{"formula": "tetragonal lithium selenide (Li2Se)", "sg": "No. 109", "xc": "r2SCAN", "bulk modulus [GPa]": 23}
{"formula": "orthorhombic AgPt2O2", "sg": "No. 74", "xc": "r2SCAN", "energy of formation [eV/atom]": -0.36}
{"formula": "RbF", "sg": "Pm-3m", "xc": "r2SCAN", "volume [Å³/atom]": 19.2, "experimental value": "RbF (Fm-3m): volume 22.43 Å³/atom (diffraction)"}
{"formula": "tetragonal Li2Mg4BeSe6(3 1 0) surface", "sg": "No. 82", "xc": "r2SCAN", "surface energy [J/m2]": 0.35}
{"formula": "tetragonal VMnC", "sg": "No. 129", "xc": "r2SCAN", "energy of formation [eV/atom]": -0.38}
{"formula": "tetragonal NiSc2O5", "sg": "No. 135", "xc": "r²SCAN+U", "volume [Å³/atom]": 10.8}
{"formula": "monoclinic Fe11O16", "sg": "No. 10", "xc": "r²SCAN+U", "remark": "the magnetic order is undecided", "largest atomic moment [μB]": 4.00, "magnetisation [T]": 0.23, "lead of parallel spins over the best other order [meV per magnetic atom]": -191}
{"formula": "tetragonal RhNb2O7", "sg": "No. 136", "xc": "r²SCAN+rVV10", "density [g/cm³]": 5.69, "energy above competing phases [meV/atom]": 88, "cohesive energy [eV/atom]": 6.20, "states at Fermi level [per eV per atom]": 0.09}
{"formula": "tetragonal CaCd4O5", "sg": "No. 87", "xc": "r2SCAN", "bulk modulus [GPa]": 141}
{"formula": "tetragonal Zn4As2Se", "sg": "No. 137", "xc": "r²SCAN+rVV10", "density [g/cm³]": 5.65, "energy above competing phases [meV/atom]": 14, "cohesive energy [eV/atom]": 2.59}
{"formula": "monoclinic Ti2Mo3Al5", "sg": "No. 12", "xc": "r2SCAN", "volume [Å³/atom]": 15.3}
{"formula": "SrRuO5", "sg": "P21/c", "xc": "r2SCAN", "net moment [μB/atom]": 0.29}